Task: estimate the PET-MAD-S 1.6 (machine-learned potential) result for In5AlN6 (P3m1, #156).
Answer: atomic volume 14.7 Å³ per atom

Task: estimate the HSE06 result for Cs2HgCl (Cmcm, #63).
Answer: atomic volume 49.3 Å³ per atom

Experimentally, unstrained AlPO4 (P3121) has a volume of 12.89 Å³/atom (diffraction).
Task: estimate the PET-OMat-S (machine-learned potential) result for cristobalite-type aluminum phosphate (I-4, #82) (-1% biaxial strain parallel to (001)).
Answer: atomic volume 15.9 Å³ per atom

Q: What does r2SCAN give for NbPtAl2 (P4/mmm) (-0.75% uniaxial strain along [001])?
A: The atomic volume is 15.5 Å³ per atom.